DFT results

Compound & Space group & Case & Theory & Remark & Result & measured \\
\hline
RuPtRh$_{2}$Al$_{8}$ & C2/m & - & revPBE & - & electronic DOS in a window of about ±0.4 eV centered on the Fermi energy 0.397 states/eV per atom & - \\
Pb3Ge7C2 & Cm & - & DFT-r2SCAN & - & electronic DOS in a window of about ±0.4 eV centered on the Fermi energy 0.316 states/eV per atom & - \\
Ti$_{8}$C$_{5}$ & R$\bar{3}$m & (0001) biaxial strain, ε = -1.5% & DFT-PBE & - & electronic DOS in a window of about ±0.4 eV centered on the Fermi energy 0.508 states/eV per atom; total energy per atom referenced to zero strain 7.497 meV/atom; mean in-plane normal stress in the tension-positive convention -6.474 GPa & - \\
La2Mn3Ir3Ge4 & P2/m & -1.5% biaxial strain in the (001) plane & DFT-PBE & - & electronic DOS in a window of about ±0.4 eV centered on the Fermi energy 0.568 states/eV per atom; degree of spin polarisation around E$_{F}$ -41.62 %; largest on-site spin moment 2.916 Bohr magnetons & - \\
Fe$_{2}$Mo & P6$_{3}$/mmc & - & DFT-PBEsol & doubtful & electronic DOS in a window of about ±0.4 eV centered on the Fermi energy 1.207 states/eV per atom; degree of spin polarisation around E$_{F}$ 10.07 %; largest on-site spin moment 1.151 Bohr magnetons & - \\
NbSi$_{5}$C$_{6}$ & P3m1 & - & DFT-PBEsol & - & electronic DOS in a window of about ±0.4 eV centered on the Fermi energy 0.172 states/eV per atom & - \\
SbVSe4 & P63/mmc & - & PBE+D3(BJ) & - & electronic DOS in a window of about ±0.4 eV centered on the Fermi energy 0.642 states/eV per atom; degree of spin polarisation around E$_{F}$ 41.30 %; largest on-site spin moment 1.181 Bohr magnetons & - \\
TaV$_{3}$O$_{8}$ & Cmmm & - & DFT-PBE & doubtful: the average over energy may be far from the value at the Fermi level itself, and can even change the other way & electronic DOS in a window of about ±0.4 eV centered on the Fermi energy 0.408 states/eV per atom; degree of spin polarisation around E$_{F}$ 96.77 % & - \\
Ni$_{2}$SSe & P3m1 & - & rev-vdW-DF2 & - & electronic DOS in a window of about ±0.4 eV centered on the Fermi energy 0.806 states/eV per atom & - \\
Nb4AlTe8 & F-43m & -1.5% biaxial strain in the (111) plane & optB88-vdW & - & electronic DOS in a window of about ±0.4 eV centered on the Fermi energy 0.523 states/eV per atom; total energy per atom referenced to zero strain -2.385 meV/atom; mean in-plane normal stress in the tension-positive convention -0.895 GPa & - \\
W$_{6}$AlSiC$_{4}$ & P$\bar{6}$m2 & +2% [1$\bar{1}$00] uniaxial strain, lateral dimensions fixed & DFT-r2SCAN & - & electronic DOS in a window of about ±0.4 eV centered on the Fermi energy 0.584 states/eV per atom & - \\
BaSr$_{2}$Nb$_{3}$O$_{9}$ & P4/mmm & (110) biaxial strain, ε = +0.8% & SCAN & doubtful & electronic DOS in a window of about ±0.4 eV centered on the Fermi energy 0.245 states/eV per atom & - \\
Pb$_{3}$Zn$_{3}$S$_{2}$Se$_{4}$ & P4mm & - & DFT-PBEsol & doubtful & electronic DOS in a window of about ±0.4 eV centered on the Fermi energy 0.135 states/eV per atom & - \\
TaWCrC & P3m1 & - & rSCAN & - & electronic DOS in a window of about ±0.4 eV centered on the Fermi energy 0.729 states/eV per atom & - \\
In$_{6}$PAs$_{3}$Sb$_{2}$ & P3m1 & (0001) biaxial strain, ε = +2.4% & DFT-PBE & - & electronic DOS in a window of about ±0.4 eV centered on the Fermi energy 0.513 states/eV per atom; total energy per atom referenced to zero strain 6.427 meV/atom; mean in-plane normal stress in the tension-positive convention 1.694 GPa & - \\
WMo2VTe8 & Pmm2 & - & r²SCAN+rVV10 & doubtful & electronic DOS in a window of about ±0.4 eV centered on the Fermi energy 0.292 states/eV per atom & - \\
CoWP & Pnma & - & LAK & - & electronic DOS in a window of about ±0.4 eV centered on the Fermi energy 0.528 states/eV per atom & - \\
monoclinic barium bismuth oxide & C2/m & - & DFT-PBEsol & - & electronic DOS in a window of about ±0.4 eV centered on the Fermi energy 0.066 states/eV per atom & - \\
La2Ag3Au3Al4 & Amm2 & on the lattice of La2Ag3Cu3Al4 & DFT-PBEsol & - & electronic DOS in a window of about ±0.4 eV centered on the Fermi energy 0.426 states/eV per atom & - \\
VTaGe$_{4}$ & Pmc2$_{1}$ & - & DFT (LDA) & - & electronic DOS in a window of about ±0.4 eV centered on the Fermi energy 0.583 states/eV per atom & - \\
Nb$_{2}$WMoS$_{8}$ & P3m1 & (0001) biaxial strain, ε = +3% & GFN1-xTB (tight binding) & doubtful: it relaxed to a cell whose proportions differ from the given one's by over 8% & electronic DOS in a window of about ±0.4 eV centered on the Fermi energy 0.492 states/eV per atom; total energy per atom referenced to zero strain 16.45 meV/atom; mean in-plane normal stress in the tension-positive convention 4.797 GPa & - \\
NbW$_{3}$S$_{8}$ & Imm2 & - & PBE+D3(BJ) & - & electronic DOS in a window of about ±0.4 eV centered on the Fermi energy 0.230 states/eV per atom & - \\
W$_{3}$CrFe$_{8}$ & P3m1 & - & DFT-r2SCAN & - & electronic DOS in a window of about ±0.4 eV centered on the Fermi energy 0.813 states/eV per atom; degree of spin polarisation around E$_{F}$ 8.84 %; largest on-site spin moment 2.618 Bohr magnetons & - \\
Pt$_{8}$GeSi$_{7}$ & Pm & - & DFT-PBEsol & - & electronic DOS in a window of about ±0.4 eV centered on the Fermi energy 0.245 states/eV per atom & - \\
MnIr$_{3}$ & Cmcm & (001) biaxial strain, ε = +2% & DFT-PBEsol & - & electronic DOS in a window of about ±0.4 eV centered on the Fermi energy 0.970 states/eV per atom; largest on-site spin moment 2.207 Bohr magnetons; total energy per atom referenced to zero strain 20.11 meV/atom; mean in-plane normal stress in the tension-positive convention 11.35 GPa & - \\
PdCrO$_{2}$ & C2/m & - & DFT-PBEsol & - & electronic DOS in a window of about ±0.4 eV centered on the Fermi energy 0.336 states/eV per atom; largest on-site spin moment 2.143 Bohr magnetons & PdCrO2 (R-3m): ordered moment 2.2 μB (for Cr, at 2 K, by neutron diffraction, on a single crystal) \\
CoIn$_{3}$ & P4$_{2}$/mnm & (001) biaxial strain, ε = -1.5% & SCAN & - & electronic DOS in a window of about ±0.4 eV centered on the Fermi energy 0.396 states/eV per atom & - \\
Ti$_{3}$VO$_{8}$ & Cmmm & (001) biaxial strain, ε = +2.4% & TPSS & doubtful & electronic DOS in a window of about ±0.4 eV centered on the Fermi energy 0.263 states/eV per atom; degree of spin polarisation around E$_{F}$ 90.97 % & - \\
Ge4WPbO8 & P2/m & on the lattice of Ge4WSnO8 & DFT-PBEsol & - & electronic DOS in a window of about ±0.4 eV centered on the Fermi energy 0.240 states/eV per atom & - \\
TaIr2WO8 & Cmm2 & on the lattice of TaNb2WO8 & MS2 & doubtful & electronic DOS in a window of about ±0.4 eV centered on the Fermi energy 0.332 states/eV per atom & - \\
Ni$_{4}$Cu$_{3}$Sn$_{7}$ & P3m1 & same cell size and shape as Ni$_{4}$Cu$_{3}$In$_{7}$ & DFT-PBEsol & - & electronic DOS in a window of about ±0.4 eV centered on the Fermi energy 0.751 states/eV per atom; degree of spin polarisation around E$_{F}$ -10.86 %; largest on-site spin moment 0.238 Bohr magnetons & - \\
NbW2MoSe8 & Pmm2 & -3.6% uniaxial strain along [001] & DFT (LDA) & doubtful: the average over energy may be far from the value at the Fermi level itself, and can even change the other way & electronic DOS in a window of about ±0.4 eV centered on the Fermi energy 0.285 states/eV per atom & - \\